DFT results

orthorhombic CuSe2 was studied in PBEsol (remark: doubtful: it includes the strain energy of another functional's geometry), where its E_form equals -0.10 eV atom⁻¹. In the lab, it shows a formation enthalpy of -43.1 kJ/mol, or -0.149 eV per atom (at 298 K, by calorimetry).

Zn4ZrP2As2 (P4/mmm, no. 123) was studied in PBEsol, where its E_form equals -0.27 eV atom⁻¹.

Within PET-MAD-S 1.6 (machine-learned potential), GeSi2N4 (Pm, no. 6) is found to have an E_form of -0.92 eV atom⁻¹.

Within PBEsol, CaPbTe2 (R-3m, no. 166) is found to have an E_form of -0.99 eV atom⁻¹.

W2S5O (I4/mmm, no. 139) was studied in PBEsol, where its E_form equals -0.35 eV atom⁻¹.

Ge5C3 (P-43m) was studied in revPBE, where its E_form equals 0.59 eV atom⁻¹.

Within r2SCAN+SOC, alpha′-Ag3In (Pm-3m) (remark: doubtful: it includes the strain energy of another functional's geometry) is found to have an E_form of -0.03 eV atom⁻¹.

Within MACE-MPA-0+D3(BJ) (machine-learned potential), Li2CO3 (C2/m, no. 12) is found to have an E_form of -2.00 eV atom⁻¹. Measurements on Li2CO3 (C2/c) find a formation enthalpy of -1200 kJ/mol, or -2.1 eV/atom (thermochemical compilation).

Within PET-OMat-S (machine-learned potential), MnZn3 (P6_3/mmc, no. 194) is found to have an E_form of -0.03 eV atom⁻¹.

In2SeS (P-3m1) was studied in LDA, where its E_form equals -0.56 eV atom⁻¹.

Within PET-OMat-S (machine-learned potential), PdCo2S4 (Fd-3m, no. 227) is found to have an E_form of -0.41 eV atom⁻¹.

NaBaP (P-62m, no. 189) was studied in PBEsol, where its E_form equals -0.81 eV atom⁻¹.

Within PBE, a 2D form of ordered SnSe0.5S0.5Te is found to have an E_form of -0.20 eV atom⁻¹.

Within LAK, ordered Co2Hf0.5Zr0.5SiGe (Amm2, no. 38) (remark: doubtful: it includes the strain energy of another functional's geometry) is found to have an E_form of -0.38 eV atom⁻¹.

Within r2SCAN, ordered Hf0.5Ti0.5WO4 (P1, no. 1) is found to have an E_form of -2.67 eV atom⁻¹.

Within PET-OMAD-S (machine-learned potential), a 2D form of ZrSnS2Se2 (P2/m, no. 10) (1 layer thick) (remark: doubtful: it includes the strain energy of another functional's geometry) is found to have an E_form of -0.88 eV atom⁻¹.